First-principles data

TiMoSi (space group Fmmm, #69)
functional: DFT (PBEsol)
DOS within ~0.2 eV of EF: 0.842 states/eV per atom
Voigt–Reuss–Hill shear modulus: 117.5 GPa
polycrystalline Young's modulus (Hill): 295.2 GPa
ħω_p (directional average): 3.507 eV
(ρλ)_avg over directions: 12.99 10⁻¹⁶ Ω m²
Hill-averaged Poisson ratio: 0.257

hexagonal InGaO₃, +1.5% [0001]/[112̄0] shear strain
functional: WC
calculated band gap: 1.51 eV
measured: unstrained InGaO3 (β-Ga2O3 type, C2/m): band gap 3.3 eV (approximate)

CuGaO2 (space group Pna21)
functional: MACE-MPA-0 (machine-learned potential)
softest optical mode frequency at q = 0 (negative if unstable): 51.96 1/cm

GaAlPBi (space group Pmm2, #25)
functional: r2SCAN meta-GGA
mass density: 5.443 g/cm^3
average nearest-neighbor distance ⟨dNN⟩: 2.498 Å
a: 4.155 Å
unit cell dimension b: 4.159 Å
unit-cell parameter c: 5.943 Å
average distance from the Bi site to its 4 nearest neighbors: 2.676 Å

BaFeRhP2 (space group I-4m2)
functional: DFT (PBEsol)
V/N: 18.3 Å³/atom

SnSiSe₃ (space group P2₁/c, #14)
functional: mTASK
calculated band gap: 2.67 eV

ordered Mg₀.₂Zn₀.₈Se (space group I4̄m2, #119)
functional: DFT (PBEsol)
total (electronic + ionic) dielectric constant: 9.7

TiF (space group R3̄m, #166), (0001)-plane biaxial strain: +1%
functional: r2SCAN+D3(BJ)
softest optical mode frequency at q = 0 (negative if unstable): 148.7 1/cm

IrRhZnAl (space group F4̄3m, #216), (110)-plane biaxial strain: -1.6%
functional: HSE06 hybrid DFT
remark: without LO-TO splitting
highest Γ-point phonon frequency: 342 1/cm

Al₄GeO₈ (space group C2/m, #12), uniaxially strained by +1% along [100]
functional: MACE-MPA-0 (machine-learned potential)
V/N: 10.3 Å³/atom

delafossite CuInO₂
functional: HISS
calculated band gap: 2.67 eV

Au₂InSi₃ (space group P4̄m2, #115)
functional: SOGGA
calculated band gap: 0.00 eV

Cs₂Cd₂F₄BrCl (space group I4mm, #107)
functional: r2SCAN+D4
remark: without LO-TO splitting
highest Γ-point phonon frequency: 422 1/cm

K₃ZnF₆ (space group P1̄, #2), (001) biaxial strain, ε∥ = +3%, ε⊥ = 0
functional: HSE06 hybrid DFT
elastic strain energy: 6.486 meV atom⁻¹
average in-plane stress (σxx + σyy)/2 (tensile > 0): 1.847 GPa

Mn₂PtGe (space group P4/mmm, #123)
functional: WC
net magnetization: 1.57 Bohr magnetons per atom

K3VO4 (space group Imm2)
functional: r2SCAN meta-GGA
calculated band gap: 3.77 eV

BeNa₂I₃Br (space group Cm, #8)
functional: HSE06 hybrid DFT
calculated minimum direct band gap: 4.924 eV

hexagonal delafossite YCuO₂
functional: LDA (VWN)
calculated minimum direct band gap: 2.691 eV

ordered In₀.₈Al₀.₂N (space group R3m, #160)
functional: BEEF-vdW
calculated band gap: 0.00 eV

Sn₃O₄ (space group P2₁/c, #14)
functional: rVV10
a: 8.302 Å
unit cell dimension b: 4.963 Å
unit-cell parameter c: 5.874 Å
mass density: 5.788 g/cm^3
average nearest-neighbor distance ⟨dNN⟩: 2.109 Å
β angle of the conventional unit cell: 95.04 degrees

BeSnAs2 (space group I-42d), on the lattice of BeSnP2
functional: sX-LDA
calculated minimum direct band gap: 1.001 eV

delafossite CuAlO₂ (space group R3̄m, #166), uniaxially strained by -2% along [0001]
functional: PET-OMat-S (machine-learned potential)
V/N: 10.1 Å³/atom
measured: unstrained CuAlO2 (R-3m): volume 10.04 Å³/atom (diffraction)

Ru2GaAl (space group Fm-3m)
functional: PET-OMAD-S (machine-learned potential)
remark: without LO-TO splitting
highest Γ-point phonon frequency: 320 1/cm

MnSnS4 (space group P2/m)
functional: vdW-DF-C09
DOS within ~0.2 eV of EF: 0.150 states/eV per atom
spin polarization ratio near the Fermi energy: -8.89 %
maximum atom-resolved spin moment: 2.864 μB

α-VIr (space group Cmmm, #65), uniaxially strained by -0.5% along [100]
functional: DFT (PBEsol)
remark: doubtful: the average over energy may be far from the value at the Fermi level itself, and can even change the other way
DOS within ~0.2 eV of EF: 0.665 states/eV per atom

Pb₃SnO₆ (space group R3̄, #148), pressurized to 3 GPa
functional: HSE06 hybrid DFT
calculated band gap: 1.88 eV

ordered Ga₀.₂₅Al₀.₇₅As₀.₇₅Sb₀.₂₅ (space group P3m1, #156)
functional: HSE06 hybrid DFT
a: 4.093 Å
unit-cell parameter c: 13.50 Å
mass density: 4.217 g/cm^3
average nearest-neighbor distance ⟨dNN⟩: 2.488 Å
minimum distance from Sb to its nearest neighbors: 2.584 Å
d_max from Sb to its first coordination shell: 2.662 Å

SrTa₂O₆ (space group C2/m, #12), +2.4% [100]/[010] shear strain
functional: DFT (PBEsol)
softest optical mode frequency at q = 0 (negative if unstable): 102.1 1/cm
average high-frequency dielectric constant: 3.895
orientationally averaged refractive index in the long-wavelength limit: 1.974

Th₂NPO (space group P3m1, #156)
functional: HSE06 hybrid DFT
remark: doubtful: it includes the strain energy of another functional's geometry
ΔHf: -2.47 eV atom⁻¹

Rb₂PdF₃Cl (space group Amm2, #38)
functional: r2SCAN meta-GGA
mass density: 3.911 g/cm^3
average nearest-neighbor distance ⟨dNN⟩: 2.270 Å
a: 3.805 Å
unit cell dimension b: 9.940 Å
unit-cell parameter c: 8.302 Å
average distance from the Rb site to its 6 nearest neighbors: 2.886 Å

KHfF₅ (space group Immm, #71)
functional: BLYP+U
θD^el: 223.6 K

TiPd₇ (space group Fm3̄m, #225)
functional: GFN1-xTB (tight binding)
longitudinal sound velocity vl (polycrystalline): 4.337 km/s
transverse elastic wave velocity in the polycrystal: 1.927 km/s
θD^el: 259.7 K